Computed values

According to PBEsol, CdHgSe3Zn (space group Cc) (-2% uniaxial deformation along [010]) (remark: without LO-TO splitting) has a maximum zone-center phonon frequency (no LO-TO splitting) of 214 cm^-1.
At the SevenNet-l3i5 (machine-learned potential) level, LaRu2B2 (space group Fddd) (remark: without LO-TO splitting) shows a maximum zone-center phonon frequency (no LO-TO splitting) of 745 cm^-1.
At the r2SCAN level, TaMo3 (space group P4/mmm) (remark: without LO-TO splitting) shows a maximum zone-center phonon frequency (no LO-TO splitting) of 258 cm^-1.
According to PBEsol, ordered Mg1.5Zn0.5Ag (space group P4/mmm) (remark: without LO-TO splitting) has a maximum zone-center phonon frequency (no LO-TO splitting) of 247 cm^-1.
According to r2SCAN, rutile GeO2 (space group P42/mnm) (+2% uniaxial strain along [110], other dimensions held) (remark: without LO-TO splitting) has a maximum zone-center phonon frequency (no LO-TO splitting) of 834 cm^-1. When unstrained GeO2 (rutile, P42/mnm) is measured, the highest zone-centre phonon is 870 cm⁻¹ (B2g Raman).
At the PBEsol level, ordered CdS0.6Se0.4 (space group I-4m2) (-1% uniaxial deformation along [001]) (remark: without LO-TO splitting) shows a maximum zone-center phonon frequency (no LO-TO splitting) of 276 cm^-1.
At the PBEsol level, Sr2Ca2Ru4SiGe3 (space group I4mm) (+2.4% biaxial strain in the (001) plane) (remark: without LO-TO splitting) shows a maximum zone-center phonon frequency (no LO-TO splitting) of 349 cm^-1.
According to PBEsol, pyrite-type GeN2 (space group Pa-3) (remark: without LO-TO splitting) has a maximum zone-center phonon frequency (no LO-TO splitting) of 993 cm^-1.
According to MACE-MPA-0 (machine-learned potential), BiGa2O8Sb (space group Immm) (lattice parameters set to Al2BiSbO8 values) (remark: without LO-TO splitting) has a maximum zone-center phonon frequency (no LO-TO splitting) of 762 cm^-1.
At the PBEsol level, ordered SrCaMgAs0.5P1.5 (space group Cm) (remark: without LO-TO splitting) shows a maximum zone-center phonon frequency (no LO-TO splitting) of 345 cm^-1.
According to r2SCAN, MgIr2Ga (space group P4/mmm) (remark: without LO-TO splitting) has a maximum zone-center phonon frequency (no LO-TO splitting) of 355 cm^-1.
According to r2SCAN, ordered Cs0.5Rb0.5HS (space group Pm) (ε_biax = +1.5% in the (100) plane, all other strains zero) (remark: doubtful: the differences between the cells may be largely numerical noise or rounding; without LO-TO splitting) has a maximum zone-center phonon frequency (no LO-TO splitting) of 2661 cm^-1.
At the r2SCAN level, PbSnTe2 (space group R3m) (remark: without LO-TO splitting) shows a maximum zone-center phonon frequency (no LO-TO splitting) of 139 cm^-1. Experiment gives Pb0.5Sn0.5Te (alloy, cubic rocksalt, Fm-3m) a highest zone-centre phonon of 41.13 cm⁻¹ (300 K, inelastic neutron scattering).
At the r2SCAN level, Mn2O6Zr (space group P-31m) (lattice parameters set to TiMn2O6 values) (remark: without LO-TO splitting) shows a maximum zone-center phonon frequency (no LO-TO splitting) of 864 cm^-1.
According to r2SCAN, Mg3Cd2ZnTe6 (space group P-4m2) (remark: without LO-TO splitting) has a maximum zone-center phonon frequency (no LO-TO splitting) of 287 cm^-1.
According to r2SCAN, ErIr4Sr (space group F-43m) (remark: without LO-TO splitting) has a maximum zone-center phonon frequency (no LO-TO splitting) of 206 cm^-1.